Computed values

[r2SCAN] CaTi2O4 (Cmcm), (130) surface: WF = 1.6 eV
[r2SCAN] WPN (Pnma), (100) surface: WF = 6.0 eV
[r2SCAN] CaHf2N2 (0001) (R-3m): WF = 3.4 eV
[r2SCAN+rVV10] 2H-NbSe2 (0001) (P63/mmc): WF = 5.6 eV [expt.: NbSe2 (P63/mmc): work function 5.9 eV]
[r2SCAN] Ir9HgSn8Bi2 (P-3m1), (0001) surface: WF = 4.4 eV
[r2SCAN+rVV10] Au3In (0001) (P63/mmc): WF = 4.8 eV
[r2SCAN] Zr2Sn (013) (Pnma): WF = 3.8 eV
[r2SCAN] Mo3Ge2Si4 (130) (Immm): WF = 4.1 eV
[r2SCAN] AcNiRu (213) (Imma): WF = 3.0 eV
[r2SCAN] Ti2RuAu2 (105) (I4/mmm): WF = 4.6 eV
[r2SCAN] Hf2GaAl (001) (P21/c): WF = 3.3 eV
[r2SCAN] W2MoGe (001) (P4/nmm): WF = 4.5 eV
[r2SCAN+rVV10] LiPtIn2 (110) (Fm-3m): WF = 3.8 eV
[r2SCAN+rVV10] Sc3ZrAlSi2Te (010) (Cmcm): WF = 4.0 eV
[r2SCAN] Sc2AgZn (103) (P4/mmm): WF = 3.6 eV
[r2SCAN] Mo2AlC MAX phase (10-10): WF = 4.2 eV
[r2SCAN] Hf5Ru8In5 (100) (I4/m): WF = 3.8 eV
[r2SCAN] L21 Ni2TaAl (110), nonmagnetic calculation: WF = 4.5 eV
[r2SCAN] Ni13Si3 (Im-3m), (111) surface: WF = 5.0 eV
[r2SCAN] Mo3Zn (310) (Pm-3n): WF = 4.4 eV
[r2SCAN] Zr3Ni6Al2 (R-3m), (01-18) surface, no spin: WF = 3.9 eV
[r2SCAN] VWCoNiB2 (120) (Pmn21), nonmagnetic calculation: WF = 5.0 eV
[RPBE] Cu6Sn5 (21-1) (C2/c): WF = 4.2 eV
[r2SCAN+rVV10] Rb2Au (01-13) (P-3m1): WF = 2.0 eV
[r2SCAN+rVV10] low-temperature LaIr2Si2 (001), alternative slab cut: WF = 2.4 eV
[r2SCAN] PdPtIn2 (20-21) (P-3m1): WF = 4.2 eV
[r2SCAN] Zr2MoSi2 (211) (P4/mbm): WF = 4.1 eV
[PBEsol] VNi2Be (11-21) (P63/mmc), nonmagnetic calculation: WF = 4.7 eV
[r2SCAN] Fe3Ga2 (10-11) (R-3m): WF = 4.4 eV
[r2SCAN] Li3Ta8Ir8Al3Sn5 (010) (Cm): WF = 3.6 eV
[PBEsol] Ca2Th3Ge3 (10-12) (P63/mcm): WF = 3.1 eV
[r2SCAN] Co2Rh (311) (Cmcm): WF = 4.7 eV